r²SCAN gives a neutral Ge vacancy (site 1 of 2) in Mn2FeGe3 [Cmmm] (36-atom cell) a density of states within about 0.4 eV of the Fermi level of 0.416 states/eV per atom, a spin polarisation near the Fermi level of -17.42 % and a largest spin moment on one atom of 2.803 μB.
HSE gives tetragonal Mn4FePtNi4 [P4/m] a magnetic moment of 2.29 μB per atom.
r²SCAN gives In2GaAl3As6 [P3m1] a lattice constant a of 4.112 Å and a lattice constant c of 20.18 Å.
HISS gives melilite-type Be2Nd2SiO7 a magnetic moment of 0.50 μB per atom. Experimentally, it has a saturation moment per atom of 0.2033 μB (2 K, field-saturated magnetisation at 12 T).